Computed values

formula & space group & case & theory & remark & result & observed \\
\hline
thallium tin chloride TlSnCl$_{3}$ & R3c, no. 161 & Bi substitutional on Sn, 1 in 6 & HSE & - & computed widest gap near the Fermi level 1.681 eV; computed gap between filled and empty levels 0.000 eV; largest spin moment on one atom 0.340 μB & - \\
barium phosphide BaP$_{3}$ & C2/m, no. 12 & - & HSE & - & computed widest gap near the Fermi level 1.199 eV; computed gap between filled and empty levels 1.199 eV & - \\
Cd2SeTe & P-4m2 & neutral Se-on-Te antisite, 32-atom cell & HSE06@PBE & - & computed widest gap near the Fermi level 1.108 eV; computed gap between filled and empty levels 1.108 eV & - \\
SiN2 & Pa-3 & - & BLYP & - & computed widest gap near the Fermi level 5.585 eV; computed gap between filled and empty levels 5.585 eV & - \\
francium lithium aluminum fluoride Fr$_{2}$LiAlF$_{6}$ & P$\bar{3}$m1, no. 164 & Ba substitutional on Fr, 1 in 6 & LDA & - & computed widest gap near the Fermi level 5.847 eV; computed gap between filled and empty levels 0.000 eV & - \\
ordered Cs$_{2}$K$_{0.5}$Li$_{0.5}$FeF$_{6}$ & R$\bar{3}$m, no. 166 & Ti substitutional on Fe, 1 in 4 & DSH & - & computed widest gap near the Fermi level 5.489 eV; computed gap between filled and empty levels 4.035 eV; net spin moment of the cell 16 μB; largest spin moment on one atom 4.480 μB & - \\
HfSiC$_{2}$ & P3m1, no. 156 & - & B3LYP & - & computed widest gap near the Fermi level 1.980 eV; computed gap between filled and empty levels 1.980 eV & - \\
CaWO4 & I41/a & Mn substituting for W, 12.5% Mn & HISS & - & computed widest gap near the Fermi level 3.098 eV; computed gap between filled and empty levels 3.098 eV; net spin moment of the cell 1 μB; largest spin moment on one atom 0.890 μB & - \\
B1 AgBr & - & - & HSE & - & computed widest gap near the Fermi level 2.039 eV; computed gap between filled and empty levels 2.039 eV & band gap = 2.5 eV (powder, UV-vis diffuse reflectance) \\
ordered In$_{0.8}$Ga$_{0.2}$N & I$\bar{4}$, no. 82 & - & r2SCAN+D4 & - & computed widest gap near the Fermi level 0.220 eV; computed gap between filled and empty levels 0.220 eV & In0.8Ga0.2N (alloy, P63mc): band gap = 0.98 eV (film, 10 K, photoluminescence) \\
Bi$_{5}$SbTe$_{9}$ & P3m1, no. 156 & neutral missing Bi atom (site 1 of 5), 45-atom cell & HSE06+D3(BJ) & - & computed widest gap near the Fermi level 0.576 eV; computed gap between filled and empty levels 0.000 eV & - \\
Co$_{3}$B$_{2}$O$_{6}$ kotoite & - & In substitutional on Co (site 2 of 2), 1 in 12 & HSE & not the ground state; doubtful: the cell isn't fully relaxed & computed widest gap near the Fermi level 2.906 eV; computed gap between filled and empty levels 0.097 eV; net spin moment of the cell 32 μB; largest spin moment on one atom 2.710 μB & - \\
TaTe2H & R3m & neutral Te vacancy (site 1 of 2), 28-atom cell & HSE06+D3(BJ) & - & computed widest gap near the Fermi level 0.730 eV; computed gap between filled and empty levels 0.730 eV & - \\
ordered Mg$_{0.5}$Zn$_{0.5}$S$_{0.625}$Te$_{0.375}$ & P3m1, no. 156 & neutral missing Te atom (site 1 of 3), 64-atom cell & r²SCAN & - & computed widest gap near the Fermi level 0.565 eV; computed gap between filled and empty levels 0.565 eV & - \\
Sr2Sb2O7 & Imma & neutral Sb vacancy (site 1 of 2), 44-atom cell & HSE & - & computed widest gap near the Fermi level 0.684 eV; computed gap between filled and empty levels 0.684 eV; net spin moment of the cell 5 μB & undoped Sr2Sb2O7 (weberite, Imma): band gap = 4.0 eV \\
TaMoSe3Te & - & sheet & r2SCAN+rVV10 & - & computed widest gap near the Fermi level 0.934 eV; computed gap between filled and empty levels 0.271 eV & - \\